Calculated properties

SevenNet-0 (machine-learned potential) gives Fe4CoAl2 [R-3m, No. 166] a formation energy from the elements of -0.31 eV atom⁻¹. DFT (PBEsol) gives Ba2SnGe [Amm2, No. 38] (remark: without LO-TO splitting) a highest optical phonon frequency at Γ of 166 cm^-1. PET-OMat-S (machine-learned potential) gives U3Si [I4/mcm, No. 140] a cell volume per atom of 19.1 A^3/atom. In experiments on it, the volume is 19.77 Å³/atom (diffraction). r2SCAN meta-GGA gives C incorporated on the B sublattice (C_{B}) in Pd5Cu5B2 [F-43m, No. 216] (sublattice concentration 1/4) a density of states N(E) averaged over approximately EF ± 0.4 eV of 0.298 states/eV per atom. r2SCAN+D3(BJ)-ATM predicts that the (100) surface of BaScAu [P4/nmm] (7.2 Å film) has an E_surf of 0.88 J/m^2. DFT-LDA predicts that a (001) slab of Ti2NbSn [Cmcm, No. 63] (9.4 Å thick film) has a density of states N(E) averaged over approximately EF ± 0.2 eV of 1.145 states/eV per atom. PET-MAD-S 1.6 (machine-learned potential) predicts that Ti3InAl2 [P4/mmm, No. 123] has a cell volume per atom of 17.1 A^3/atom. HSE06 hybrid DFT gives Y incorporated on the Ca sublattice (Y_{Ca}) in cubic perovskite RbCaH3 (with 25% yttrium) a computed largest energy gap near the Fermi level of 3.797 eV and a computed energy of the lowest unoccupied state relative to the highest occupied state of 0.000 eV. HSE06 hybrid DFT gives a 2D slab of ScSbSe2Te (remark: doubtful) an ionization potential (IP) of 5.14 eV. HSE06+D3(BJ) predicts that a 2D slab of In2Te5(II) [C2/c, No. 15] (3L) has a computed min. direct gap of 1.513 eV. HISS predicts that a (001) slab of La8Al2Ge [C2/m, No. 12] (6.7 Å thick film) has a workfunction of 3.10 eV. r2SCAN+rVV10 gives a 2D slab of WMoS2Te2 [Pm, No. 6] (3L) (remark: doubtful: the gap is so narrow that the bands may be crossed or inverted) a computed band gap Eg of 0.04 eV.